Calculated properties

InB2P3 in Cmcm by r2SCAN meta-GGA → calculated energy gap 0.00 eV
Zn5S4Se in R3m, no. 160, -2.25% [11-20] uniaxial strain, lateral dimensions fixed by DFT (PBE) → mh* (harmonic average over directions) 0.399 mₑ, energy relative to the unstrained structure 4.122 meV per atom, uniaxial stress (+ tensile, − compressive) -2.633 GPa
HfNbC2 in P4/mmm, no. 123 by DFT (PBE) (remark: without LO-TO splitting) → maximum zone-center phonon frequency (no LO-TO splitting) 618 1/cm
CdB2ZrO6 in R-3, no. 148, +2% (0001) biaxial strain, out-of-plane dimension fixed by DFT (PBEsol) → mh* (harmonic average over directions) 1.221 mₑ, energy relative to the unstrained structure 10.38 meV per atom, direction-averaged in-plane stress σip (positive for tension) 7.305 GPa
V2AlC MAX phase in P63/mmc, +2.4% uniaxial strain along [11-20] by rVV10 → D(E) averaged from about 0.2 eV below to about 0.2 eV above EF 0.600 states/eV per atom, energy relative to the unstrained structure 5.888 meV per atom, uniaxial stress (+ tensile, − compressive) 6.374 GPa
TaMo2N3 in P63/mmc by PET-MAD-S 1.6 (machine-learned potential) → B0 293 GPa
HfW2MoN4 in P-3m1, no. 164, -1.5% isotropic strain within the (10-10) plane by DFT (PBE) → mean atomic volume 10.4 Å³/atom
Li2Fe3NbO8 in R-3m by MACE-MPA-0 (machine-learned potential) (remark: not the ground state) → lowest optical-branch frequency at the BZ center (negative for an imaginary mode) 52.67 1/cm
SnPb2SiGe4 in Amm2, -1.5% biaxial strain in the (010) plane by DFT (PBE) → energy relative to the unstrained structure 3.822 meV per atom, direction-averaged in-plane stress σip (positive for tension) -1.417 GPa
HfSnGe2O8 in Cmm2, no. 35 by DFT-LDA (remark: doubtful: it includes the strain energy of another functional's geometry) → formation energy from the elements -2.38 eV per atom
GeSi2N4 in Pm, no. 6, -1.2% isotropic strain within the (001) plane by PET-OMat-S (machine-learned potential) → mean atomic volume 11.1 Å³/atom
Ga4SeS3 in P3m1, no. 156 by GLLB-SC → calculated direct band gap 2.306 eV
In2GeSnO7 in Cm, no. 8 by DFT (PBE) → calculated direct band gap 1.285 eV
Ta2NbV3N6 in P-6, +3% biaxial strain in the (0001) plane by r2SCAN meta-GGA → strain along the (0001) plane normal -1.198 %
Ti3V3Al2C4 in P-3m1, no. 164 by r2SCAN meta-GGA → D(E) averaged from about 0.4 eV below to about 0.4 eV above EF 0.379 states/eV per atom
rock-salt TiC in Fm-3m, at 5 GPa by r2SCAN meta-GGA → cell length a 4.306 angstrom, mass per unit volume 4.980 g/cc, mean nearest-neighbor separation 2.153 angstrom, shortest center-to-vertex distance in the Ti coordination polyhedron 2.153 angstrom, largest Ti–ligand distance in the first coordination shell 2.153 angstrom, ΔV/V -1.832 %; vs experiment: TiC (face centered cubic, Fm-3m) at ambient pressure: density 4.92 g/cm³; TiC (fcc, Fm-3m) at ambient pressure: a = 4.33 Å
HgMn2O4 in Fddd by PBE+U → cell length a 8.389 angstrom, unit-cell parameter b 8.486 angstrom, length of lattice vector c 10.11 angstrom
Ba2ZrSnO6 in Fm-3m, no. 225, shear strain of +3.6% between the [001] and [110] directions by r2SCAN+SOC → calculated direct band gap 4.817 eV; vs experiment: unstrained BaZr0.5Sn0.5O3 (alloy, Pm-3m): band gap 4.2 eV (UV-vis diffuse reflectance at room temperature)
HfGeO4 in Pmmn by DFT (PBEsol) → lowest optical-branch frequency at the BZ center (negative for an imaginary mode) -138.9 1/cm
CrPtSe4 in P2/m, no. 10 by r2SCAN meta-GGA → net magnetic moment μ 0.44 Bohr magnetons per atom
WCoSi in Amm2, -0.8% uniaxial strain along [010] by DFT (PBE) → D(E) averaged from about 0.4 eV below to about 0.4 eV above EF 0.596 states/eV per atom, energy relative to the unstrained structure 0.949 meV per atom, uniaxial stress (+ tensile, − compressive) -3.058 GPa
germanium selenide, nanosheet by HSE06 hybrid DFT → calculated energy gap 1.26 eV
Sc3Ga2N5 in I4/mmm by DFT (PBEsol) (remark: doubtful: it includes the strain energy of another functional's geometry) → formation energy from the elements -1.31 eV per atom
GaAl4As5 in R3m, no. 160, under uniaxial strain of +1.2% in the [0001] direction by DFT-LDA → calculated energy gap 1.28 eV